| formula | space group | system | theory | remark | result | experiment |
|---|---|---|---|---|---|---|
| r-BN | - | - | optB86b-vdW | - | net moment 0.00 μB/atom | - |
| LiCa4N2F3 | C2/m, #12 | - | hybrid DFT (HSE06) | - | calculated least direct gap 3.31 eV | - |
| Sc4Ru7Ge6 | Im-3m, #229 | - | PET-OMAD, quasi-harmonic to first order, on a structure that the potential relaxed and DFT didn't | - | thermal expansion along c at 300 K by a learned potential 9.2 10⁻⁶/K | - |
| K3SrPd | P-3m1, #164 | - | r2SCAN+rVV10 | - | calculated band gap 0.00 eV | - |
| PdPt2In3 | Cmmm, #65 | - | r2SCAN+rVV10 | - | spin polarisation of the current, negative for the minority spin 0.0 %; root-mean-square Fermi velocity 9.52 10⁵ m/s; lowest plasma frequency of any direction 3.13 eV; resistivity times mean free path 15.2 10⁻¹⁶ Ω m²; resistivity times mean free path, along the best axis 6.7 10⁻¹⁶ Ω m²; resistivity times mean free path, along the worst axis 43.5 10⁻¹⁶ Ω m² | - |
| BiScO3 | R3c, #161 | - | DFT (r2SCAN) | without LO-TO splitting | top optical phonon 668 cm-1 | - |
| Sc2HfSe4 | Pm, #6 | - | r2SCAN+rVV10 | - | volume 22.1 Å³/atom | - |
| CaRhP | Pnma, #62 | - | DFT (r2SCAN) | - | calculated band gap 0.00 eV | - |
| Tc2RhSi2 | I4/mmm | - | DFT (r2SCAN) | - | net moment 0.00 μB/atom | - |
| Pb2PoSe | R-3m, #166 | - | r2SCAN+rVV10 | - | lowest optical vibration 20 cm⁻¹; highest vibration at Γ, with the longitudinal shift 139 cm⁻¹ | - |
| W2AlB6 | R-3m, #166 | - | DFT (r2SCAN) | - | energy of formation -0.22 eV/atom | - |
| PbMgO(TeO3) | Pnma, #62 | - | r2SCAN+rVV10 | - | density 6.43 g/cm³; cohesive energy 4.41 eV/atom | - |
| Li2MgHg | Fm-3m, #225 | - | DFT (r2SCAN) | - | volume 17.5 Å³/atom | - |
| Tl2SrSe2 | R-3m, #166 | - | DD-r2SCANH with spin-orbit coupling | - | calculated band gap 1.96 eV | - |
| Sm2VO4(PO4) | C2/m, #12 | temperature: 300, mass of: V, mass: 181.0 | Boltzmann equation in r2SCAN, with V's mass set to 181 | - | share of the lattice thermal conductivity that is tunnelling between modes at 300 K by the Boltzmann equation in r2SCAN, with one element's mass changed 4 %; share of the heat-carrying phonons' scattering that is by four-phonon collisions at 300 K by the Boltzmann equation in r2SCAN, with one element's mass changed 6 %; free path beyond which half of the heat is carried at 300 K by the Boltzmann equation in r2SCAN, with one element's mass changed 46.2 nm; lattice thermal conductivity along a at 300 K by the Boltzmann equation in r2SCAN, with one element's mass changed 6.67 W/(m K); lattice thermal conductivity along b at 300 K by the Boltzmann equation in r2SCAN, with one element's mass changed 5.52 W/(m K); lattice thermal conductivity along c at 300 K by the Boltzmann equation in r2SCAN, with one element's mass changed 7.69 W/(m K) | - |
| LaB2N3 | Cm, #8 | - | DFT (r2SCAN) | - | volume 11.4 Å³/atom | - |
| zircon-type PbThV2O8 | I-4m2, #119 | - | hybrid DFT (HSE06) | - | calculated band gap 3.40 eV | - |
| CaTe2 | P4/nmm, #129 | - | r2SCAN+rVV10 | - | volume 30.4 Å³/atom | - |
| Y4PdAg3 | Im-3m, #229 | - | r2SCAN, for the best-conducting or the mean polarisation | above a zero of ε1 at 2.77 eV that is too damped to count | energy of the lowest plasmon for the best-conducting or the mean polarisation 11.52 eV | - |
| NaTl(BH4)2 | R-3m, #166 | - | DFT (r2SCAN) | - | energy of formation -0.22 eV/atom | - |
| rhombohedral BiI3 | - | - | r2SCAN+D4 | - | calculated band gap 2.77 eV | band gap = 1.73 eV (trigonal layered, bulk) |
| NdNi2As2 | I4/mmm, #139 | - | DFT (r2SCAN) | - | volume 16.6 Å³/atom | NdNi2As2 (P4/nmm): volume = 16.15 Å³/atom (diffraction) |
| Cu2MgGeSe4 | Pmn21, #31 | - | r2SCAN+rVV10 | - | volume 22.3 Å³/atom | - |
| CaScO2 | R-3m, #166 | - | DFT (r2SCAN) | - | energy of formation -3.14 eV/atom | - |
| PbTiF6 | F-43m, #216 | - | r2SCAN, of the electrons alone, at long wavelengths | - | refractive index 1.650; birefringence 0.000 | - |
| KLi2As | Pmmn, #59 | - | DFT (r2SCAN) | - | calculated band gap 1.20 eV | - |
| Sr2YH7 | Immm | - | r2SCAN+rVV10 | - | density 3.51 g/cm³; cohesive energy 3.12 eV/atom | - |
| CsTlBi2S4 | P2/m, #10 | - | hybrid DFT (HSE06) | - | calculated band gap 1.58 eV | - |
| Y3GaN | Pm-3m, #221 | - | DFT (r2SCAN) | - | resistivity at 300 K of a square wire 8 nm wide in r2SCAN 55.1 μΩ cm | - |
| Li2Rh3Ge | R-3m, #166 | - | DFT (r2SCAN) | - | volume 15.3 Å³/atom | - |
| Cs2GeBr2F4 | I4/mmm, #139 | - | r2SCAN+rVV10 | - | net moment 0.00 μB/atom | - |
| Li3Ge | R-3m, #166 | - | DFT (r2SCAN) | - | energy of formation -0.38 eV/atom | - |